Experiment gives BaCrO4 (Pnma) a bulk modulus of 53 GPa (high-pressure X-ray diffraction in methanol-ethanol). Within r2SCAN, BaCrO₄ (space group Pnma) is found to have a K0 of 54 GPa. In experiments on Cr (Im-3m), the longitudinal speed of sound is 6.608 km/s (polycrystal, 293 K), the transverse speed of sound is 3.992 km/s (298 K, quasi-isotropic) and the Debye temperature is 600 K (bulk value, not surface). α-Cr was studied in PBE, where its speed of sound for longitudinal waves equals 6.96 km/s, its shear sound velocity equals 4.16 km/s and its θ_Debye equals 597 K. Measurements on YbTe (Fm-3m) find a zone-centre TO phonon of 98 cm⁻¹ (IR). Within revPBE, B1 YbTe (remark: without LO-TO splitting) is found to have a maximum zone-center phonon frequency (no LO-TO splitting) of 103 cm⁻¹. C14 TiCr₂ was studied in revPBE, where its aggregate shear modulus equals 71.3 GPa, its polycrystalline elastic modulus E equals 190 GPa, its isotropic transverse contraction ratio equals 0.333, its elastic stiffness coefficient c11 equals 303 GPa, its elastic stiffness coefficient c12 equals 131 GPa and its elastic stiffness coefficient c13 equals 138 GPa. In experiments on NiP2 (C2/c), the volume is 14.59 Å³/atom (diffraction). Within optB88-vdW, monoclinic NiP2 (space group C2/c) is found to have a V/N of 15 Å3/atom. Experiment gives IrSb3 (Im-3) a volume of 24.76 Å³/atom (diffraction). Within HSEsol, IrSb₃ (space group Im-3) is found to have a V/N of 24 Å3/atom. Measurements on TaSi2 (P6422) find a formation enthalpy of -116 kJ/mol (298.15 K). Within optB86b-vdW, C40 TaSi₂ is found to have a ΔEf of -0.5 eV atom⁻¹. Measurements on CoSi2 (Fm-3m) find a = 5.376 Å (fluorite type). fluorite-type CoSi₂ (space group Fm-3m) was studied in RPBE, where its a-axis lattice constant equals 5.390 angstrom.